First-principles data

[DFT-PBE] (110)-oriented tetragonal ZrNbCN surface [P4/mmm, no. 123], 4.5 Å film: computed VBM–CBM gap = 0.0 eV
[DFT-PBEsol] chalcopyrite silver gallium sulfide: computed VBM–CBM gap = 0.9 eV; vs measured: band gap 2.7 eV (77 K, photoluminescence excitation)
[DFT (LDA)] tetragonal germanium disulfide (GeS2) [P4_2/nmc, no. 137]: computed VBM–CBM gap = 0.8 eV; vs measured: GeS2 (phase not stated): band gap 3.4 eV
[PBE0@PBE] monoclinic Ga2InAl5Te3Se5 [Pm, no. 6]: computed VBM–CBM gap = 2.2 eV
[DFT-PBE] orthorhombic Ti3Hf2N5 [Immm, no. 71]: computed VBM–CBM gap = 0.0 eV
[HSEsol] (110)-oriented tetragonal AlScN2 surface [P4/mmm, no. 123], 4.3 Å film: computed VBM–CBM gap = 2.1 eV
[DFT-r2SCAN] trigonal scandium oxide (Sc2O3) [P-3m1, no. 164], (11-20) surface plane, 10.1 Å film: computed VBM–CBM gap = 3.5 eV; vs measured: bulk Sc2O3 (Ia-3): optical gap 5.65 eV (polycrystal, Tauc analysis of the UV absorption edge)
[DFT-r2SCAN] petříčekite (copper diselenide), (010) surface plane, 6.1 Å film: computed VBM–CBM gap = 0.0 eV; vs measured: bulk CuSe2 (Pa-3): band gap 0 eV (a metal, no gap)
[DFT (LDA)] TaWMo [I4mm]: computed VBM–CBM gap = 0.0 eV
[r2SCAN+rVV10] rhombohedral Hf3Se5Te [R3, no. 146], freestanding sheet, 2 layers: computed VBM–CBM gap = 0.5 eV
[PBE0@PBE] rhombohedral NaSbTe2 [R-3m, no. 166]: computed VBM–CBM gap = 1.8 eV; vs measured: NaSbTe2 (alloy, Fm-3m): band gap 0.47 eV
[r2SCAN+rVV10] delta-GaSe [P63mc], sheet, 1 layer: computed VBM–CBM gap = 2.5 eV; vs measured: GaSe (P63mc): band gap 2.3 eV (film, 3 layers, 77 K, scanning tunnelling spectroscopy)
[HSE06@PBE] PbSnO2 [P21/m], sheet, 2 layers: computed VBM–CBM gap = 2.0 eV
[PBE+D3(BJ)] monoclinic VWS4 [C2/m, no. 12]: computed VBM–CBM gap = 0.0 eV
[DFT-PBE] YScN2 [P4/mmm], (110) surface, 4.7 Å film: computed VBM–CBM gap = 0.4 eV
[HSE06@PBE] (100)-oriented tetragonal HgK2O2 surface [I4/mmm, no. 139], 7.8 Å film: computed VBM–CBM gap = 2.7 eV
[DFT-PBEsol] tetragonal NbTaScLaO8 [I-4, no. 82]: computed VBM–CBM gap = 3.5 eV
[HSE06@PBE] MgCd2C3N6 [C2/m], (010) surface, 10.3 Å film: computed VBM–CBM gap = 3.4 eV
[DFT-HSE06] (110)-oriented antifluorite potassium oxide surface [Fm-3m, no. 225], 11.2 Å film: computed VBM–CBM gap = 2.0 eV
[DFT (LDA)] galena (lead sulfide), (001) surface plane, 14.6 Å film: computed VBM–CBM gap = 0.6 eV; vs measured: bulk PbS (galena, Fm-3m): band gap 0.4 eV
[DFT-r2SCAN] cubic SrZrO3 [Pm-3m]: computed VBM–CBM gap = 3.9 eV
[PBE0@PBE] trigonal Cd2SSe [P3m1, no. 156]: computed VBM–CBM gap = 2.4 eV
[DFT-PBE] orthorhombic Ga2InP3 [Imm2, no. 44]: computed VBM–CBM gap = 1.3 eV
[GW (G0W0@PBEsol)] orthorhombic AlIn3P4 [Amm2, no. 38]: computed VBM–CBM gap = 1.5 eV; vs measured: AlIn3P4 (alloy, P63mc): band gap 2.05 eV (nanostructure, 300 K, cathodoluminescence)